Simulation summary

| formula | space group | system | experiment | functional | remark | result |
|---|---|---|---|---|---|---|
| Li2BiNbO6 | R-3 | - | - | HSE06@PBE | - | theoretical smallest direct gap 2.959 eV |
| rock-salt RbBr | Fm-3m | - | static permittivity = 5 (at 2 MHz) | r2SCAN meta-GGA | - | total (electronic + ionic) dielectric constant 4.8 |
| Zn2SSe | P-4m2 | - | - | PET-OMat-S (machine-learned potential) | - | modulus of rigidity (Hill average) 30.70 GPa; isotropic Young's modulus in the Voigt–Reuss–Hill (VRH) scheme 78.98 GPa; ΔE (vs. Cm phase) 1.80 meV atom⁻¹ |
| orthorhombic SnO2 (tin dioxide) | C2221 | - | SnO2 (tetragonal, P42/mnm): band gap = 3.6 eV | LAK | - | theoretical smallest direct gap 2.856 eV |
| rhombohedral IrSr3LiO6 | R-3c | (0001) in-plane biaxial strain of +1% | - | DFT (PBE) | - | density of electronic states g(E) within roughly 0.4 eV on either side of the Fermi level 0.360 states/eV per atom; spin polarisation near the Fermi level -63.13 %; largest atomic spin magnetic moment 0.827 μB |
| monoclinic ordered Sn0.5Ge1.5SiN4 | Pm | (001) in-plane biaxial strain of +1% | - | DFT (PBE) | - | length of lattice vector a 8.047 Å; lattice parameter b 3.142 Å; lattice parameter c 8.066 Å; ρ_calc 4.676 g/cm3; average nearest-neighbor distance ⟨dNN⟩ 1.821 Å; minimum distance from N to its nearest neighbors 1.762 Å |
| hexagonal AlNbTiC | P-6m2 | (0001) in-plane biaxial strain of +1.6% | - | DFT-LDA | - | density of electronic states g(E) within roughly 0.2 eV on either side of the Fermi level 0.360 states/eV per atom; E(ε) − E(0) 7.730 meV atom⁻¹; ⟨σ∥⟩ (tension positive) 5.445 GPa |
| D03 Fe3Ge | - | - | Fe3Ge (Pm-3m): ordered moment = 2.2 μB (for Fe, by magnetisation measurements) | DFT (PBE) | - | elastic modulus C44 129.7 GPa; largest atomic spin magnetic moment 2.537 μB; Poisson's ratio (Voigt–Reuss–Hill average) 0.350 |
| Al | Fm-3m | - | bulk modulus = 76 GPa (fcc) | CHGNet 0.3.0 (machine-learned potential) | - | bulk modulus B 51 GPa |
| monoclinic Bi4Sb2Te9 | C2/m | -4.5% [010] uniaxial strain | - | B3LYP | - | theoretical smallest direct gap 0.572 eV |
| Tm4Ni3Ga16 | P4/mmm | - | - | DFT (PBE) | - | ΔHf -0.49 eV atom⁻¹ |
| InBSF4 | F-43m | - | - | SevenNet-l3i5 (machine-learned potential) | - | lowest ω_opt(Γ) (< 0 if imaginary) -100.1 cm⁻¹ |
| tetragonal SnInAg6 | P4/mmm | (100) in-plane biaxial strain of +2% | - | LDA (VWN) | doubtful | density of electronic states g(E) within roughly 0.2 eV on either side of the Fermi level 0.270 states/eV per atom |
| monoclinic ordered Ge0.5Si0.5O2 | C2 | (001) in-plane biaxial strain of -0.8% | - | DFT (PBE) | - | theoretical energy band gap 4.07 eV |
| ordered ScInSe0.5S1.5Te | - | 2D form | - | HSE06 hybrid DFT | - | theoretical smallest direct gap 0.874 eV |
| orthorhombic ordered Ga0.25In0.75As0.75Sb0.25 | Pmm2 | - | - | DFT (PBEsol) | doubtful | θD from elastic constants 230.0 K |
| trigonal LaYS3 (lanthanum yttrium sulfide) | P3m1 | - | - | DFT (PBE) | - | ΔHf -2.08 eV atom⁻¹ |
| rhombohedral Sn2CSi | R3m | (0001) in-plane biaxial strain of -1% | - | DFT (PBE) | - | strain perpendicular to the (0001) plane 0.444 % |
| GaAlNP | P3m1 | at 1.5 GPa | - | DFT (PBEsol) | without LO-TO splitting | top zone-centre optical mode 692 cm⁻¹ |
| trigonal ordered PbSi0.5Ge1.5 | P3m1 | - | - | DFT-LDA | - | atomic volume 27.6 A^3/atom |
| monoclinic ordered W0.25Mo0.75S1.25Se0.75 | Cm | (100) in-plane biaxial strain of +1.5% | - | PBE+D3(BJ) | - | atomic volume 18.7 A^3/atom |
| orthorhombic PdCo2 | Immm | (001) biaxial strain, ε∥ = +3%, ε⊥ = 0 | - | DFT (PBE) | - | magnetic moment per atom 1.30 μ_B/atom |
| wurtzite indium nitride | P63mc | - | InN (F-43m): highest zone-centre phonon = 457 cm⁻¹ (film, Raman scattering) | r2SCAN meta-GGA | without LO-TO splitting | top zone-centre optical mode 571 cm⁻¹ |
| B3 zinc oxide | - | - | band gap = 3.27 eV (zinc blende) | DFT-LDA | - | theoretical energy band gap 0.57 eV |
| monoclinic InCu2ScO4 | C2/m | - | - | optB86b-vdW | - | theoretical smallest direct gap 1.357 eV |
| alpha-silicon nitride | - | (11-20) in-plane biaxial strain of +2.4% | - | PET-MAD-S 1.6+D3(BJ) (machine-learned potential) | - | E(ε) − E(0) 17.08 meV atom⁻¹; ⟨σ∥⟩ (tension positive) 10.79 GPa |
| orthorhombic MnYMg4 | Cmcm | - | - | DFT (PBE) | - | largest atomic spin magnetic moment 3.500 μB |
| Pb2Ga2Te5 | Cm | - | - | DFT (PBEsol) | - | atomic volume 32.5 A^3/atom |
| orthorhombic Ge3Si2C | Imm2 | at p = 10 GPa | - | GFN1-xTB (tight binding) | - | atomic volume 17.5 A^3/atom |
| monoclinic MoVTi2N4 | Cm | - | - | DFT (PBE) | - | ΔHf -1.19 eV atom⁻¹ |
| trigonal Al3LaBa2O9 | P-3m1 | using the Ba2LaFe3O9 cell parameters | - | revPBE | - | theoretical energy band gap 0.00 eV |
| orthorhombic CoRhRuTa | Pmmm | at p = 7.5 GPa | - | vdW-DF-cx | - | density of electronic states g(E) within roughly 0.2 eV on either side of the Fermi level 0.890 states/eV per atom; mean Fermi velocity ⟨vF⟩ 3.945 10⁵ m/s |